First-principles data

Q: What does DFT-HSE06 give for beta′-MoO3 [P2_1/c]?
A: The theoretical band gap is 2.76 eV.
Experiment gives MoO3 (orthorhombic alpha-MoO3, Pnma) a band gap of 3.2 eV.

Task: estimate the PBE0 result for orthorhombic Rb2PdS2 [Cmc2_1].
Answer: theoretical band gap 2.99 eV